Formula  Space group  System  Functional  Remark  Result  expt.
O6Pb2SnZr  Pmm2, #25  +1.5% [100] uniaxial strain, lateral dimensions fixed  PBE  -  effective mass of electrons 0.37 mₑ  -
FeMn  P4/mmm, #123  uniaxial strain ε = +2.4% along [001]  MEAM (force field)  -  E_strain 1.672 meV per atom; uniaxial normal stress (compression negative) 1.923 GPa  -
HfSTe3W  P3m1, #156  same cell size and shape as WMoSTe3  rVV10  -  theoretical energy gap 0.00 eV  -
NiGa2Se4  I-42m  -  PET-OMat-S (machine-learned potential)  without LO-TO splitting  highest-frequency Γ mode without LO–TO splitting 247 cm-1  -
Cu3P4Sb2  P-43m, #215  -  r2SCAN  -  theoretical energy gap 0.00 eV  -
Al3Pd3Sc2  P-4m2, #115  -  MACE-MPA-0 (machine-learned potential)  -  average volume per atom 16.6 A^3/atom  -
In7P5As2  R3m  -2.4% uniaxial strain along [0001]  MACE-MPA-0 (machine-learned potential)  -  average volume per atom 27.2 A^3/atom  -
wurtzite InP  P63mc  -  GW (G₀W₀@PBE)  -  theoretical energy gap 0.98 eV  InP (P63mc): band gap 1.42 eV (nanostructure, 300 K, photoluminescence)